Simulation summary

r²SCAN predicts that CsTcF6 [R-3m] (remark: doubtful: a missing or small moment may come from starting with too little spin, or none) has a near-Fermi-level density of states (DOS, window half-width ≈ 0.2 eV) of 2.011 states/eV per atom.
PBEsol predicts that CaIrPd [Imma] has a near-Fermi-level density of states (DOS, window half-width ≈ 0.2 eV) of 0.574 states/eV per atom.
r²SCAN gives Eu3ScPt4 [P4/mmm] a near-Fermi-level density of states (DOS, window half-width ≈ 0.2 eV) of 2.087 states/eV per atom, a spin polarization around the Fermi energy of 85.74 %, a G_Hill of 31.84 GPa, a modulus of elasticity (Hill average) of 85.48 GPa, a single-crystal elastic constant C11 of 132.4 GPa and a single-crystal elastic constant C12 of 67.70 GPa.
LDA gives Ti3MoN4 [R-3m] (biaxially strained by +2% in the (0001) plane) a near-Fermi-level density of states (DOS, window half-width ≈ 0.2 eV) of 0.492 states/eV per atom.
OFR2 predicts that NbCo2Al [P4/mmm] has a near-Fermi-level density of states (DOS, window half-width ≈ 0.2 eV) of 0.705 states/eV per atom and a Fermi velocity averaged over the Fermi surface of 3.972 10⁵ m/s.
HSE06 predicts that Zr4MoN5 [R-3m] has a near-Fermi-level density of states (DOS, window half-width ≈ 0.2 eV) of 0.293 states/eV per atom.
r²SCAN predicts that Mn2Fe3Ni2 [I4mm] (remark: doubtful: the cells may be in different spin or electronic states, so their differences needn't come from the stated change) has a near-Fermi-level density of states (DOS, window half-width ≈ 0.2 eV) of 0.848 states/eV per atom, a spin polarization around the Fermi energy of -13.57 % and a maximum atom-resolved spin moment of 3.031 Bohr magnetons.
r2SCAN+SOC predicts that La4FeAg2 [C2/m] (at 6 GPa) has a near-Fermi-level density of states (DOS, window half-width ≈ 0.2 eV) of 0.933 states/eV per atom.
LDA predicts that CaTlO3 [Pm-3m] has a near-Fermi-level density of states (DOS, window half-width ≈ 0.2 eV) of 0.282 states/eV per atom.
r²SCAN gives MgTi2C [R3m] a near-Fermi-level density of states (DOS, window half-width ≈ 0.2 eV) of 0.637 states/eV per atom, a Fermi velocity averaged over the Fermi surface of 3.027 10⁵ m/s, a G_Hill of 37.10 GPa, a modulus of elasticity (Hill average) of 99.30 GPa, a single-crystal elastic constant C11 of 234.7 GPa and a single-crystal elastic constant C12 of 79.51 GPa.
LDA gives CeAu2Ga2 [I4/mmm] (remark: doubtful) a near-Fermi-level density of states (DOS, window half-width ≈ 0.2 eV) of 2.108 states/eV per atom and a maximum atom-resolved spin moment of 0.607 Bohr magnetons.
r²SCAN gives Lu4SeS3 [Cmmm] a near-Fermi-level density of states (DOS, window half-width ≈ 0.2 eV) of 0.337 states/eV per atom.
HISS predicts that Hf3PO [Cmcm] has a near-Fermi-level density of states (DOS, window half-width ≈ 0.2 eV) of 0.360 states/eV per atom.
LDA gives ZrSe3 [Cmcm] (on the lattice of TiSe3) a near-Fermi-level density of states (DOS, window half-width ≈ 0.2 eV) of 0.293 states/eV per atom.
TM predicts that γ′-Co4N has a near-Fermi-level density of states (DOS, window half-width ≈ 0.2 eV) of 1.142 states/eV per atom, a spin polarization around the Fermi energy of -79.16 % and a maximum atom-resolved spin moment of 2.000 Bohr magnetons. Experiment gives Co4N (Pm-3m) an ordered moment of 1.75 μB (film, for Co, 17 K, polarised neutron reflectivity at 0.5 T).
TPSS predicts that Ti6TlInN2 [P4/mmm] (remark: doubtful: the average over energy may be far from the value at the Fermi level itself, and can even change the other way) has a near-Fermi-level density of states (DOS, window half-width ≈ 0.2 eV) of 0.988 states/eV per atom.
r²SCAN predicts that LaGa6Al [P4/mmm] ([110] axis strained by +3%, remaining dimensions unchanged) (remark: doubtful) has a near-Fermi-level density of states (DOS, window half-width ≈ 0.2 eV) of 0.357 states/eV per atom and a strain energy per atom of 3.879 meV/atom.
PBEsol gives VAu [P4/mmm] (remark: not the ground state; doubtful) a near-Fermi-level density of states (DOS, window half-width ≈ 0.2 eV) of 1.301 states/eV per atom and a Fermi velocity averaged over the Fermi surface of 3.426 10⁵ m/s.
BEEF-vdW predicts that Zr2Fe3Ni [R-3m] (remark: not the ground state) has a near-Fermi-level density of states (DOS, window half-width ≈ 0.2 eV) of 1.230 states/eV per atom, a spin polarization around the Fermi energy of -42.50 % and a maximum atom-resolved spin moment of 1.760 Bohr magnetons.
r2SCAN+rVV10 gives Ge2Te3 [P-31m] (uniaxial strain ∥ [0001]: +1%) a near-Fermi-level density of states (DOS, window half-width ≈ 0.2 eV) of 0.363 states/eV per atom, a strain energy per atom of 0.228 meV/atom and a uniaxial stress (tension positive) of 0.268 GPa.
HSE12 predicts that ZrSc2Pt3Cd3 [Amm2] has a near-Fermi-level density of states (DOS, window half-width ≈ 0.2 eV) of 0.496 states/eV per atom.
PBEsol predicts that CaFeSb2 [P4/nmm] has a near-Fermi-level density of states (DOS, window half-width ≈ 0.2 eV) of 0.719 states/eV per atom, a maximum atom-resolved spin moment of 1.682 Bohr magnetons, a uniaxial magnetocrystalline anisotropy constant Ku (positive for easy axis) of -0.510 MJ/m³ and a mL (most magnetic element) of 0.096 Bohr magnetons.
r²SCAN predicts that Ti4PbSn [P-6m2] has a near-Fermi-level density of states (DOS, window half-width ≈ 0.2 eV) of 0.550 states/eV per atom.
r²SCAN predicts that ScNi2 [Fd-3m] (+1% uniaxial strain along [001]) has a near-Fermi-level density of states (DOS, window half-width ≈ 0.2 eV) of 0.687 states/eV per atom, a strain energy per atom of 0.563 meV/atom and a uniaxial stress (tension positive) of 1.345 GPa.
rVV10 predicts that B27-TiB has a near-Fermi-level density of states (DOS, window half-width ≈ 0.2 eV) of 0.514 states/eV per atom.
vdW-DF3-opt2 predicts that TiRe2S4Se2 [P3m1] has a near-Fermi-level density of states (DOS, window half-width ≈ 0.2 eV) of 0.593 states/eV per atom.
HSE06 predicts that Ti2ZnGa3 [Cmmm] (uniaxial strain ∥ [100]: -1.5%) has a near-Fermi-level density of states (DOS, window half-width ≈ 0.2 eV) of 0.308 states/eV per atom.
r²SCAN gives Hf6RhPb2 [P-62m] a near-Fermi-level density of states (DOS, window half-width ≈ 0.2 eV) of 0.706 states/eV per atom.
LDA predicts that Hf4WMn5 [P4/mmm] has a near-Fermi-level density of states (DOS, window half-width ≈ 0.2 eV) of 0.996 states/eV per atom and a maximum atom-resolved spin moment of 0.001 Bohr magnetons.
PBEsol predicts that Sm2CN2O2 [P-3m1] has a near-Fermi-level density of states (DOS, window half-width ≈ 0.2 eV) of 1.844 states/eV per atom, a spin polarization around the Fermi energy of 100 % and a maximum atom-resolved spin moment of 5.016 Bohr magnetons.
r²SCAN gives LaYSbP [R3m] a near-Fermi-level density of states (DOS, window half-width ≈ 0.2 eV) of 0.113 states/eV per atom, a G_Hill of 42.14 GPa, a modulus of elasticity (Hill average) of 105.1 GPa, a single-crystal elastic constant C11 of 118.5 GPa, a single-crystal elastic constant C12 of 37.27 GPa and a single-crystal elastic constant C13 of 49.25 GPa.
r²SCAN predicts that ZnAuSb [P6_3mc] has a near-Fermi-level density of states (DOS, window half-width ≈ 0.2 eV) of 0.355 states/eV per atom.